Calculated properties

[r2SCAN] GaAlAu2O4 in R-3m: lattice constant a = 2.951 Å, lattice constant c = 36.84 Å, density = 9.947 g/cm³, mean distance to the nearest neighbour = 1.995 Å
[r2SCAN] NiV in P4/mmm, -0.5% uniaxial strain along [001]: lattice constant a = 2.506 Å, lattice constant c = 3.691 Å, density = 7.856 g/cm³, mean distance to the nearest neighbour = 2.506 Å, shortest distance from Ni to its first shell of neighbours = 2.506 Å, longest distance from Ni to its first shell of neighbours = 2.558 Å
[r2SCAN] Ni3Sb2 in Ibam, +1% biaxial strain in the (001) plane: lattice constant a = 6.188 Å, lattice constant b = 10.50 Å, lattice constant c = 4.896 Å, density = 8.759 g/cm³, mean distance to the nearest neighbour = 2.501 Å, shortest distance from Ni to its first shell of neighbours = 2.448 Å
[r2SCAN+D3(BJ)] HfSeTe in P2_1/m: lattice constant a = 6.625 Å, lattice constant b = 3.862 Å, lattice constant c = 6.678 Å, density = 7.488 g/cm³, mean distance to the nearest neighbour = 2.729 Å, β of the conventional cell = 91.90 °
[r2SCAN] Cd2LaPt in Cmcm: lattice constant a = 4.304 Å, lattice constant b = 10.11 Å, lattice constant c = 8.580 Å, density = 9.941 g/cm³, mean distance to the nearest neighbour = 2.883 Å
[r2SCAN] Cu2GeTe3 in Imm2, +0.5% uniaxial strain along [001]: lattice constant a = 4.278 Å, lattice constant b = 12.63 Å, lattice constant c = 5.961 Å, density = 6.007 g/cm³, mean distance to the nearest neighbour = 2.567 Å, shortest distance from Ge to its first shell of neighbours = 2.616 Å [expt.: Cu2GeTe3 (Imm2): a = 4.212 Å (X-ray powder diffraction, on the paper's own axes); unstrained Cu2GeTe3 (cubic, F-43m): density = 6.11 g/cm³ (X-ray density from measured cell)]
[r2SCAN+D3(BJ)] TeO2 in C2/c: lattice constant a = 7.216 Å, lattice constant b = 4.942 Å, lattice constant c = 5.250 Å, density = 5.768 g/cm³, mean distance to the nearest neighbour = 1.918 Å, β of the conventional cell = 101.0 ° [expt.: TeO2 (α (paratellurite), P41212): density = 6 g/cm³ (single crystal)]
[r2SCAN] Sn8Si7C in R3m: lattice constant a = 4.169 Å, lattice constant c = 82.23 Å, density = 4.662 g/cm³, mean distance to the nearest neighbour = 2.481 Å, shortest distance from Si to its first shell of neighbours = 2.341 Å, longest distance from Si to its first shell of neighbours = 2.625 Å
[r2SCAN] Ag3RhSr4 in R-3m: lattice constant a = 5.406 Å, lattice constant c = 26.35 Å, density = 5.803 g/cm³, mean distance to the nearest neighbour = 3.200 Å
[r2SCAN] GaIn5P5Sb in Pmm2: lattice constant a = 4.193 Å, lattice constant b = 4.195 Å, lattice constant c = 17.84 Å, density = 4.870 g/cm³, mean distance to the nearest neighbour = 2.547 Å
[PBEsol] CoRh2 in C2/m, -0.75% uniaxial strain along [010]: lattice constant a = 9.595 Å, lattice constant b = 2.632 Å, lattice constant c = 6.201 Å, density = 11.60 g/cm³, mean distance to the nearest neighbour = 2.555 Å, shortest distance from Rh to its first shell of neighbours = 2.546 Å
[HSE06+D3] C10H4Cl2N2S in P-1: lattice constant a = 6.987 Å, lattice constant b = 8.700 Å, lattice constant c = 9.482 Å, density = 1.695 g/cm³, mean distance to the nearest neighbour = 1.282 Å, shortest distance from H to its first shell of neighbours = 1.082 Å [expt.: a = 6.888, b = 8.696, c = 9.612 Å (single crystal, 299 K, single-crystal diffraction, on the paper's own axes)]